First-principles data

Ga2AlN2P (Imm2) / LDA / atomic volume 13.6 Å³ per atom
ordered Ba$_{2.5}$Sr$_{0.5}$LaIn$_4$ (I4/mmm, tetragonal), biaxial ε$_∥$ = +2%, (100) plane / PBEsol / atomic volume 35.2 Å³ per atom
In$_2$ZrI$_6$ (R$\bar{3}$, rhombohedral) / r2SCAN+rVV10 / atomic volume 40.2 Å³ per atom
ordered Sc$_{0.5}$In$_{0.25}$Ga$_{0.25}$N (Ima2, orthorhombic), at 7.5 GPa / PBEsol / atomic volume 13.1 Å³ per atom
TaMoCo$_3$Cu (R3m, rhombohedral) / r2SCAN+rVV10 / atomic volume 12.7 Å³ per atom
TiTe (P-6m2) / MACE-MPA-0 (machine-learned potential) / atomic volume 21.1 Å³ per atom [measured: TiTe (P63/mmc): volume 20.34 Å³/atom (diffraction)]
WAu$_3$Ni (C2/c, monoclinic) / r2SCAN / atomic volume 15.7 Å³ per atom
C$_{16}$H$_{28}$CuN$_2$O$_2$ (C2/c, monoclinic), biaxial ε$_∥$ = -2.25%, (100) plane / r2SCAN+D3(BJ) / atomic volume 8.4 Å³ per atom [measured: unstrained C16H28CuN2O2 (C2/c): volume 9.14 Å³/atom (173 K, diffraction)]
orthorhombic barium disilicide / B3LYP / atomic volume 31.0 Å³ per atom [measured: volume 29.03 Å³/atom (diffraction)]
Ta$_7$Ni (Im$\bar{3}$m, cubic) / EAM (force field) / atomic volume 17.2 Å³ per atom
La6Bi3PSe2 (C2/m) / MACE-MPA-0 (machine-learned potential) / atomic volume 32.2 Å³ per atom
Cs$_2$SrSnGeTe$_4$ (Cm, monoclinic) / r2SCAN / atomic volume 40.2 Å³ per atom
RhAgCu$_2$ (Pmm2, orthorhombic) / r2SCAN / atomic volume 13.6 Å³ per atom
Sb2Ga2SSe5 (Cm), +0.75% uniaxial strain along [001] / HSE06+D3 / atomic volume 24.7 Å³ per atom
Nb$_2$Ti$_4$Mo$_3$ (P$\bar{3}$m1, trigonal) / PBEsol / atomic volume 16.0 Å³ per atom
ordered Sn$_{0.25}$Ge$_{0.625}$Si$_{0.125}$ (Pmm2, orthorhombic) / PET-OMat-S (machine-learned potential) / atomic volume 26.4 Å³ per atom